{"compound": "In3GaAl4As8", "space_group": "Pm", "system": "neutral In-on-Al antisite (site 2 of 4), 32-atom cell", "method": "DD-r2SCANH", "calculated largest gap near E_F [eV]": 1.676, "calculated gap between the highest occupied and lowest unoccupied levels [eV]": 1.676}
{"compound": "MgZnS2", "space_group": "I-42d", "system": "neutral Mg-on-Zn antisite, 32-atom cell", "method": "hybrid DFT (HSE06)", "calculated largest gap near E_F [eV]": 4.034, "calculated gap between the highest occupied and lowest unoccupied levels [eV]": 4.034}
{"compound": "stannite-type Cu2ZnGeS4", "system": "Ge-site Ti, 1 in 4", "experimental value": "undoped Cu2ZnGeS4 (stannite, I-42m): band gap = 2.25 eV (300 K, direct)", "method": "HSEsol", "calculated largest gap near E_F [eV]": 1.719, "calculated gap between the highest occupied and lowest unoccupied levels [eV]": 1.719}
{"compound": "Ca2Al2O5", "space_group": "Ima2", "system": "Ta substituting for Ca, 1 in 8", "method": "DFT (LDA)", "calculated largest gap near E_F [eV]": 2.362, "calculated gap between the highest occupied and lowest unoccupied levels [eV]": 0.475}
{"compound": "TlCdF2Cl", "space_group": "P4mm", "method": "hybrid DFT (HSE06)", "calculated largest gap near E_F [eV]": 3.657, "calculated gap between the highest occupied and lowest unoccupied levels [eV]": 3.657}
{"compound": "SnGe2Se2Te", "space_group": "P3m1", "system": "Bi substituting for Ge (site 3 of 4), 6.25% Bi", "method": "DFT (r2SCAN)", "calculated largest gap near E_F [eV]": 0.293, "calculated gap between the highest occupied and lowest unoccupied levels [eV]": 0.000}
{"compound": "Sb2OSSe", "space_group": "C2/m", "system": "neutral vacancy on the S sublattice, 30-atom cell", "method": "HSE06+D3(BJ)", "calculated largest gap near E_F [eV]": 1.318, "calculated gap between the highest occupied and lowest unoccupied levels [eV]": 1.318}
{"compound": "pyrite-type GeN2", "system": "N-site O, 1 in 16", "method": "DSH", "calculated largest gap near E_F [eV]": 2.596, "calculated gap between the highest occupied and lowest unoccupied levels [eV]": 2.596, "total spin moment per cell [μ_B]": 1, "maximum site-projected spin moment [μ_B]": 0.597}
{"compound": "CaAu2O4", "space_group": "I4_1/a", "method": "DD-RSH-CAM", "calculated largest gap near E_F [eV]": 4.409, "calculated gap between the highest occupied and lowest unoccupied levels [eV]": 4.409}
{"compound": "SiC", "space_group": "P3m1", "system": "Si-site Nb (site 3 of 5), 1 in 35", "experimental value": "undoped SiC (3C): band gap = 2.3 eV (indirect; same value listed for 0 K and room temperature)", "method": "BEEF-vdW", "calculated largest gap near E_F [eV]": 1.835, "calculated gap between the highest occupied and lowest unoccupied levels [eV]": 0.000}
{"compound": "BiSeI", "space_group": "P2_1/m", "system": "Bi-site Sn, 12.5% Sn", "experimental value": "BiSeI (Pnma): optical gap = 1.29 eV (roughly, at an unstated temperature, by diffuse reflectance, on a single crystal)", "method": "HSE06+D3(BJ)", "calculated largest gap near E_F [eV]": 0.947, "calculated gap between the highest occupied and lowest unoccupied levels [eV]": 0.000}
{"compound": "InB26P27", "space_group": "F-43m", "method": "hybrid DFT (HSE06)", "calculated largest gap near E_F [eV]": 1.639, "calculated gap between the highest occupied and lowest unoccupied levels [eV]": 1.639}
{"compound": "pseudobrookite-type Al2TiO5", "system": "Ti-site Mn, 1 in 6", "method": "PBE0-1/3", "calculated largest gap near E_F [eV]": 5.118, "calculated gap between the highest occupied and lowest unoccupied levels [eV]": 5.118, "total spin moment per cell [μ_B]": 3, "maximum site-projected spin moment [μ_B]": 2.710}
{"compound": "AgAlS2", "space_group": "P3m1", "system": "Ag-site In, 1 in 9", "experimental value": "AgAlS2 (I-42d): band gap = 3.19 eV (the energy of the direct band-edge exciton, at 300 K, by thermoreflectance spectroscopy, on a single crystal)", "method": "DD-r2SCANH", "calculated largest gap near E_F [eV]": 2.266, "calculated gap between the highest occupied and lowest unoccupied levels [eV]": 2.266}
{"compound": "fergusonite YTaO4", "space_group": "C2/c", "system": "Ta-site Te, 1 in 4", "experimental value": "undoped YTaO4 (C2/c): optical gap = 5.0 eV (single crystal, absorption edge from Tauc plots of polarized transmittance)", "method": "MS2", "remark": "doubtful", "calculated largest gap near E_F [eV]": 1.824}
{"compound": "MgHg3Se2Te2", "space_group": "Pmm2", "system": "Se-site P (next to 4 Hg), 1 in 8", "method": "hybrid DFT (HSE06)", "calculated largest gap near E_F [eV]": 0.419, "calculated gap between the highest occupied and lowest unoccupied levels [eV]": 0.000}